Calculated properties

Task: estimate the DFT-HSE06 result for a neutral V_S center (next to 4 Hg) in Hg3 S2 Se4 Zn3 (space group P3m1) (48-atom cell).
Answer: computed widest gap near the Fermi level 1.103 eV and computed gap between filled and empty levels 1.103 eV

Task: estimate the DD-r²SCANH result for a neutral V_C center in C1 Cs2 O3 (space group P2_1/c) (24-atom cell).
Answer: computed widest gap near the Fermi level 5.872 eV and computed gap between filled and empty levels 5.872 eV

Task: estimate the M11 result for a Rh_Ge center in β-Ge3N4 (1 in 18).
Answer: computed widest gap near the Fermi level 7.436 eV, computed gap between filled and empty levels 7.436 eV, net spin moment of the cell 1 μB and largest spin moment on one atom 0.590 μB

Q: What does DFT-r2SCAN give for ordered In0.25Ga0.75As (space group P3m1)?
A: The computed widest gap near the Fermi level is 0.375 eV and the computed gap between filled and empty levels is 0.375 eV.
When In0.25Ga0.75As (alloy, F-43m) is measured, the band gap is 1.18 eV (film, strained on GaAs, optical measurement).

Q: What does DFT-r2SCAN give for an Al_B center (site 2 of 2) in beta-FeB4O7 (1 in 16)?
A: The computed widest gap near the Fermi level is 1.394 eV and the computed gap between filled and empty levels is 0.860 eV.

Q: What does DFT-PBEsol give for Cu1 F5 Rb2 (space group P4/mmm)?
A: The computed widest gap near the Fermi level is 4.280 eV and the computed gap between filled and empty levels is 0.302 eV.

Q: What does GW (G₀W₀@r²SCAN) give for a P_O center (site 4 of 11) in Ca5 Ge3 O11 (space group P-1) (1 in 22) (remark: doubtful)?
A: The computed widest gap near the Fermi level is 2.658 eV.

Task: estimate the rVV10 result for a Sb_Te center (site 2 of 7) in ordered WS0.25Te1.75 (space group Cm) (1 in 14).
Answer: computed widest gap near the Fermi level 0.507 eV and computed gap between filled and empty levels 0.000 eV

Task: estimate the DFT-r2SCAN result for a neutral V_Br center in Br1 In1 O4 Sb2 (space group P4/mmm) (32-atom cell).
Answer: computed widest gap near the Fermi level 1.177 eV and computed gap between filled and empty levels 0.000 eV

Q: What does DFT-HSE06 give for a Co_Al center in Al1 Cu1 S1 Te1 (space group I2_12_12_1) (1 in 8)?
A: The computed widest gap near the Fermi level is 1.098 eV, the computed gap between filled and empty levels is 0.000 eV, the net spin moment of the cell is 2 μB and the largest spin moment on one atom is 2.415 μB.

Q: What does DFT-HSE06 give for a neutral Cu_i center in F6 K1 Na1 Ti1 (space group P312) (27-atom cell)?
A: The computed widest gap near the Fermi level is 2.398 eV, the computed gap between filled and empty levels is 0.070 eV, the net spin moment of the cell is 1 μB and the largest spin moment on one atom is 0.393 μB.

Q: What does DFT-HSE06 give for a neutral V_Sb center (next to 6 Ba and 1 Y) in Ba3 Sb3 Y1 (space group C2/c) (28-atom cell)?
A: The computed widest gap near the Fermi level is 0.380 eV and the computed gap between filled and empty levels is 0.000 eV.

Q: What does PBE0 give for Se substituting for O in KTaO3 (space group Pm-3m) (1 in 24)?
A: The computed widest gap near the Fermi level is 3.423 eV and the computed gap between filled and empty levels is 3.423 eV.
Experiment gives KTaO3 (Pm-3m) a band gap of 3.5 eV (n-type).

Q: What does DFT-HSE06 give for Ga6AlP2As5 (space group Cm)?
A: The computed widest gap near the Fermi level is 1.840 eV and the computed gap between filled and empty levels is 1.840 eV.

Q: What does DFT-r2SCAN give for Mg substituting for Au in KAuHgS2 (space group P-1) (1 in 6)?
A: The computed widest gap near the Fermi level is 1.618 eV and the computed gap between filled and empty levels is 0.000 eV.

Q: What does HSE12s give for As3 Be4 K1 (space group P4/mmm)?
A: The computed widest gap near the Fermi level is 0.997 eV and the computed gap between filled and empty levels is 0.997 eV.

Task: estimate the DFT-HSE06 result for a Zr_V center (site 2 of 2) in Ag2 O11 V4 (space group P-1) (1 in 8) (remark: doubtful: the cells may differ in a second way, such as a distortion that only some of them made, so their differences needn't come from the stated change).
Answer: computed widest gap near the Fermi level 2.002 eV and computed gap between filled and empty levels 2.002 eV
Experiment gives Ag2 O11 V4 (C2/m) a band gap of 2.0 eV (nanostructure, diffuse reflectance).

Q: What does DFT-HSE06 give for Hg substituting for Cd (site 2 of 2) in Mg2CdZnS4 (space group P3m1) (1 in 6)?
A: The computed widest gap near the Fermi level is 2.597 eV and the computed gap between filled and empty levels is 2.597 eV.

Q: What does DFT-PBEsol give for S substituting for Se (site 1 of 8) in TlSbSe2 (space group P1) (1 in 16)?
A: The computed widest gap near the Fermi level is 0.390 eV and the computed gap between filled and empty levels is 0.390 eV.
In the lab, undoped TlSbSe2 (monoclinic, P21) shows a band gap of 0.82 eV (single crystal).

Task: estimate the r²SCAN+rVV10 result for a neutral F vacancy (3-fold site) in ScNiF5 (space group C2/c) (28-atom cell) (remark: not the ground state).
Answer: computed widest gap near the Fermi level 1.867 eV and computed gap between filled and empty levels 1.867 eV

Q: What does r²SCAN+D3(BJ) give for ZnMoO4 (space group P2/c)?
A: The computed widest gap near the Fermi level is 2.512 eV and the computed gap between filled and empty levels is 2.512 eV.
In experiments on ZnMoO4 (P2/c), the band gap is 3.22 eV (wolframite).

Task: estimate the DFT-HSE06 result for a Cl_O center (3-fold site) in In2 O6 Ti1 Zn1 (space group R3) (1 in 24).
Answer: computed widest gap near the Fermi level 3.687 eV and computed gap between filled and empty levels 0.000 eV

Task: estimate the DFT-HSE06 result for cubic CdO2.
Answer: computed widest gap near the Fermi level 3.162 eV and computed gap between filled and empty levels 3.162 eV

Task: estimate the DFT-HSE06 result for an Al_Ga center (site 4 of 5) in As5 Ga5 In1 P1 (space group Pm) (1 in 10).
Answer: computed widest gap near the Fermi level 1.362 eV and computed gap between filled and empty levels 1.362 eV

Task: estimate the r²SCAN0 result for Ga5 In1 Sb6 (space group P2).
Answer: computed widest gap near the Fermi level 1.231 eV and computed gap between filled and empty levels 1.231 eV

Q: What does HSE06+D3 give for a C_N center (site 3 of 3) in B2 Ca1 H13 N3 (space group P2_1/c) (1 in 12)?
A: The computed widest gap near the Fermi level is 3.517 eV, the computed gap between filled and empty levels is 3.517 eV and the net spin moment of the cell is 1 μB.

Task: estimate the DFT-PBEsol result for ordered Rb0.5Na0.5PbAs (space group P3m1).
Answer: computed widest gap near the Fermi level 0.247 eV and computed gap between filled and empty levels 0.247 eV

Task: estimate the r²SCAN+D3(BJ) result for an Ag_Sr center in ordered Sr0.25Ca0.75O (space group Pm-3m) (1 in 4).
Answer: computed widest gap near the Fermi level 2.929 eV and computed gap between filled and empty levels 0.000 eV

Q: What does DFT-HSE06 give for Al substituting for Ni in wolframite-type NiMoO4 (space group P2/c) (1 in 4) (remark: not the ground state; doubtful)?
A: The computed widest gap near the Fermi level is 1.849 eV, the computed gap between filled and empty levels is 0.745 eV, the net spin moment of the cell is 5 μB and the largest spin moment on one atom is 1.692 μB.
When undoped NiMoO4 (P2/c) is measured, the band gap is 1.7 eV (polycrystal, 295 K, optical reflectance edge).

Q: What does DFT-r2SCAN give for Pb substituting for Al in Al2O3 (space group Pbcn) (1 in 16)?
A: The computed widest gap near the Fermi level is 3.002 eV and the computed gap between filled and empty levels is 0.279 eV.
Experiment gives undoped Al2O3 (R-3c) a band gap of 9.6 eV (XPS valence edge plus core-level electron energy loss onset).

Task: estimate the HSEsol result for a neutral V_O center (site 1 of 2) in Li2 O3 Ta1 (space group C2/m) (36-atom cell).
Answer: computed widest gap near the Fermi level 2.640 eV and computed gap between filled and empty levels 1.254 eV

Task: estimate the DSH result for a Si_As center in As1 Nb1 O4 (space group P-1) (1 in 6).
Answer: computed widest gap near the Fermi level 3.061 eV, computed gap between filled and empty levels 3.061 eV, net spin moment of the cell 1 μB and largest spin moment on one atom 0.126 μB